compound  symmetry  system  lab value  theory  remark  calculated smallest direct gap [eV]
tetragonal Rb5PCl2  P4/mmm  -  -  PBE+D3  -  0.539
1T-SnSe2  P-3m1  -  smallest direct gap 1.97 eV (CdI2 type, single crystal, 77 K, allowed direct transitions, optical absorption edge)  HSE03  -  1.329
Sc2Ga2AlN5  C2/m  on the lattice of Sc2In2AlN5  -  r2SCAN  -  1.934
löllingite-type RuAs2  -  -  -  r²SCAN+rVV10  -  0.954
MgSn3Zn2O6  P3m1  -  -  vdW-DF-cx  -  0.765
monoclinic CdCuF3  P2/m  -  -  HSE06+D3(BJ)  -  3.086
ZrSSe  -  sheet  -  optB88-vdW  -  1.225
α-quartz SiO2  -  +0.5% biaxial strain in the (0001) plane  unstrained SiO2 (P42/mnm): optical gap 8.75 eV (single crystal, 290 K, optical absorption threshold)  HSE06  -  7.968
BaPbHf2O6  P4/mmm  -  -  PBE  -  3.632
GaTe  -  2D sheet, +2% biaxial strain in its plane  -  LDA  -  1.472
monoclinic Tl2Y2S3O  Pm  -1% biaxial strain in the (001) plane  -  HSE06@PBE  -  2.482
NaSbBr4  -  2D sheet  -  HSE06  -  2.927
trigonal ordered Ga0.5In0.5P  P3m1  -  Ga0.5In0.5P (alloy, F-43m): band gap 1.9 eV (295 K)  PBE0  -  2.311
rhombohedral ordered In0.2Ga0.8Sb  R3m  -  -  r2SCAN  doubtful: the gap is so narrow that the bands may be crossed or inverted  0.036
ordered In0.5Ga0.5S  -  2D sheet  -  HSE03  -  2.607
trigonal SnGe3Si8  P3m1  -1% uniaxial strain along [0001]  -  GFN1-xTB (tight binding)  doubtful: the gap is so narrow that the bands may be crossed or inverted  0.688